First-principles data

β-quartz silicon(IV) oxide, +1% biaxial strain in the (10-10) plane by r²SCAN => volume 13.8 Å³ per atom [lab value: unstrained SiO2 (P6222): volume = 13.23 Å³/atom (diffraction)]
KBiTi2O6 (Pmm2) by GGA-PBE => volume 14.0 Å³ per atom